When Rb₂YBiTe₄ (space group P2/m) is calculated with r²SCAN (remark: without LO-TO splitting), the highest Γ-point phonon frequency is 162 cm^-1.

When unstrained NbAs2 (monoclinic, C2/m) is measured, the highest zone-centre phonon is 300 cm⁻¹ (single crystal, 10 K, polarized Raman scattering). When NbAs₂ (space group C2/m) (+0.5% biaxial strain in the (001) plane) is calculated with PET-OMat-S+D3(BJ) (machine-learned potential) (remark: without LO-TO splitting), the highest Γ-point phonon frequency is 278 cm^-1.

We ran HSE on YSc₃In₄ (space group I4/mmm) (remark: without LO-TO splitting) and found that its highest Γ-point phonon frequency is 240 cm^-1.

When Ti4BO (space group P2/m) is calculated with MACE-MPA-0 (machine-learned potential) (remark: without LO-TO splitting), the highest Γ-point phonon frequency is 489 cm^-1.

We ran GGA-PBEsol on K₂TiCl₆ (space group P-3m1) (remark: without LO-TO splitting) and found that its highest Γ-point phonon frequency is 330 cm^-1.

When IBr₃ (space group P-1) (at 1 GPa) is calculated with HSE06+D3 (remark: without LO-TO splitting), the highest Γ-point phonon frequency is 241 cm^-1.

When Al₅P₄Sb (space group R3m) is calculated with PET-OMat-S (machine-learned potential) (remark: without LO-TO splitting), the highest Γ-point phonon frequency is 442 cm^-1.

We ran rev-vdW-DF2 on Hf₂TaC₃ (space group P-3m1) (remark: without LO-TO splitting) and found that its highest Γ-point phonon frequency is 652 cm^-1.

When SrTi₂C₂ (space group I4/mmm) is calculated with HISS (remark: without LO-TO splitting), the highest Γ-point phonon frequency is 589 cm^-1.

We ran SOGGA on AgTaO3 (space group Pm-3m) (remark: without LO-TO splitting) and found that its highest Γ-point phonon frequency is 569 cm^-1.

When RuAsTe (space group P21/c) is calculated with GGA-PBEsol (remark: without LO-TO splitting), the highest Γ-point phonon frequency is 269 cm^-1.

We ran GGA-PBEsol on Cu₂HgSiS₄ (space group I-42m) (remark: without LO-TO splitting) and found that its highest Γ-point phonon frequency is 499 cm^-1.

We ran r²SCAN on Al₄BAs₃Sb₂ (space group R3m) (at 0.5 GPa) (remark: without LO-TO splitting) and found that its highest Γ-point phonon frequency is 621 cm^-1.

We ran r²SCAN on CaZn3S2Se2 (space group Amm2) (remark: without LO-TO splitting) and found that its highest Γ-point phonon frequency is 332 cm^-1.

When Hf₃PtS₃Se₅ (space group P3m1) (+2% biaxial strain in the (0001) plane, other dimensions held) is calculated with r2SCAN+rVV10 (remark: without LO-TO splitting), the highest Γ-point phonon frequency is 310 cm^-1.

We ran PET-OMat-S+D3(BJ) (machine-learned potential) on Hf₂PtS₄Se₂ (space group P3m1) (remark: without LO-TO splitting) and found that its highest Γ-point phonon frequency is 328 cm^-1.